Mo6PbS8 (space group R-3) by PBE → formation energy from the elements -0.68 eV per atom
Hg2STe (space group R3m), +1.5% uniaxial strain along [11-20] by LDA → unit cell dimension a 4.319 Å, c-axis lattice parameter 21.24 Å, density ρ 8.051 g cm⁻³, mean nearest-neighbour distance 2.585 Å, shortest Hg–neighbor distance in the first coordination shell 2.505 Å, maximum first-shell Hg–neighbour separation r_max 2.777 Å
FeS (space group P6_3/mmc, hexagonal) by LDA (remark: doubtful) → magnetization M 0.00 μB/atom
SnPtS4 (space group P2/m, monoclinic), at 4 gigapascals by PET-OMat-S+D3(BJ) (machine-learned potential) → V/N 18.4 A^3/atom
Hf2Zr2C3N (space group R-3m, rhombohedral), (0001) plane strained biaxially by +0.5% by PBEsol → DOS within ~0.2 eV of EF 0.156 states/eV per atom, strain energy 0.978 meV/atom, average in-plane normal stress (+ tensile, − compressive) 2.699 GPa
MoWB8 (space group C2/m, monoclinic), ε_[001] = +1.2%, uniaxial by PBEsol → maximum first-shell B–neighbour separation r_max 1.943 Å, average strain perpendicular to the loading direction -0.220 %
Pd2Ni6Ge7Si (space group Pm, monoclinic), +1% biaxial strain in (001), no Poisson relaxation by r2SCAN → mean nearest-neighbour distance 2.362 Å, shortest Ni–neighbor distance in the first coordination shell 2.242 Å, maximum first-shell Ni–neighbour separation r_max 2.928 Å
AgCuSe (space group Cmcm, orthorhombic), at 10 gigapascals by HSE06 → calculated band gap Eg 0.00 eV
InP (space group P6_3mc, hexagonal), cell parameters taken from InAs by r2SCAN (remark: without LO-TO splitting) → highest optical phonon frequency at Γ 290 1/cm; vs experiment: unstrained InP (zinc blende, F-43m): highest zone-centre phonon 302 cm⁻¹ (confocal micro-Raman)
Ta12Pt2AgAl (space group P2/m, monoclinic) by MACE-MPA-0 (machine-learned potential) → lowest Γ-point phonon frequency excluding acoustic modes (imaginary reported as negative) 55.40 1/cm
MnFeNi6 (space group P4/mmm, tetragonal) by LDA → V/N 10.3 A^3/atom
YScInN3 (space group I4mm, tetragonal), (110) plane strained biaxially by +4.5% by PET-OMat-S (machine-learned potential) → strain energy 37.51 meV/atom, average in-plane normal stress (+ tensile, − compressive) 8.644 GPa
IrCu2Al (space group Cmmm, orthorhombic) by LDA → calculated band gap Eg 0.00 eV
β-Nb2N (space group P-31m), -1.2% biaxial strain in the (0001) plane by LDA → unit cell dimension a 5.173 Å, c-axis lattice parameter 4.977 Å, density ρ 8.629 g cm⁻³, mean nearest-neighbour distance 2.126 Å, shortest N–neighbor distance in the first coordination shell 2.125 Å, maximum first-shell N–neighbour separation r_max 2.130 Å; vs experiment: unstrained Nb2N (P-31m): a = 5.267, c = 4.987 Å; unstrained Nb2N (β, hexagonal, L'3 type, P63/mmc): density 8.33 g/cm³ (directly measured density)
CdHgSSe (space group P3m1, trigonal) by PBE+D3(BJ) (remark: doubtful) → elastic modulus C44 10.50 GPa, Poisson's ratio from the Hill-averaged bulk and shear moduli 0.390, longitudinal sound velocity vl (polycrystalline) 3.277 km s⁻¹, transverse wave speed cT in a polycrystalline solid 1.391 km s⁻¹, θD from the mean sound velocity 155.4 K
Al2V3Mo3 (space group Pmm2, orthorhombic) by PET-OMat-S (machine-learned potential) → lowest Γ-point phonon frequency excluding acoustic modes (imaginary reported as negative) 102.8 1/cm
Mo2S3Se (space group Pmm2, orthorhombic), (010) plane strained biaxially by +2.4% by PBE+D3(BJ) → maximum first-shell Mo–neighbour separation r_max 2.539 Å, lattice strain perpendicular to the (010) planes -0.853 %
In2MnFeO6 (space group P-6m2, hexagonal) by PET-OMat-S (machine-learned potential) → arithmetic mean of the Voigt and Reuss shear moduli 61.59 GPa, isotropic Young's modulus in the Voigt–Reuss–Hill (VRH) scheme 163.8 GPa, elastic modulus C11 233.6 GPa, elastic modulus C12 148.4 GPa, elastic modulus C13 107.5 GPa, elastic modulus C33 249.2 GPa
Y3Al2BN6 (space group P3m1, trigonal) by rSCAN → V/N 13.6 A^3/atom
LaCu2 (space group P6/mmm, hexagonal) by LDA → formation energy from the elements -0.16 eV per atom
Zr2SnSiO8 (space group Pmmm, orthorhombic) by PBEsol (remark: without LO-TO splitting) → highest optical phonon frequency at Γ 841 1/cm
GaBAsSb (space group Pmm2, orthorhombic) by PET-MAD-S 1.6 (machine-learned potential) → arithmetic mean of the Voigt and Reuss shear moduli 54.31 GPa, isotropic Young's modulus in the Voigt–Reuss–Hill (VRH) scheme 132.3 GPa
Al2SbP (space group R3m, rhombohedral), Pm ordering, 50% unlike pairs by PBEsol → V/N 24.6 A^3/atom
TaNbN2 (space group P-3m1, trigonal) by MACE-MPA-0 (machine-learned potential) (remark: without LO-TO splitting) → highest optical phonon frequency at Γ 627 1/cm